Computed values

* Sc5BN6 [P3m1, No. 156]: PBEsol mean atomic volume 12.9 Å^3/atom
* forsterite (Mg2SiO4) [Pnma, No. 62], at 7.5 gigapascals: r2SCAN calculated minimum direct energy gap 6.017 eV [expt.: Mg2SiO4 (forsterite, Pnma) at ambient pressure: band gap 8.7 eV (300 K, normal-incidence specular reflectance)]
* SiGe [Imm2, No. 44]: HSE06 calculated VBM–CBM gap 1.12 eV [expt.: Si0.5Ge0.5 (alloy, amorphous): optical gap 1.45 eV (film, hydrogenated a-Si,Ge:H, about 50 at.% Ge, glow discharge, Tauc plot)]
* Ti4AlN5 [C2/m]: PBE mean atomic volume 9.4 Å^3/atom
* Mo [Im-3m]: PBEsol mean atomic volume 15.4 Å^3/atom [expt.: volume 15.59 Å³/atom (diffraction)]
* SrZrO3 [P4mm, No. 99], at 5 gigapascals: MACE-MPA-0 (machine-learned potential) mean atomic volume 14.4 Å^3/atom [expt.: SrZrO3 (Pnma) at ambient pressure: volume 13.79 Å³/atom (diffraction)]
* WMoSe4 [P-6m2], -1.5% uniaxial strain along [0001]: LDA calculated VBM–CBM gap 0.67 eV [expt.: Mo0.5W0.5Se2 (monolayer, P63/mmc): optical gap 1.63 eV (monolayer, 12 K, photoluminescence)]
* CdMgAuSn [F-43m]: revPBE mean atomic volume 22.5 Å^3/atom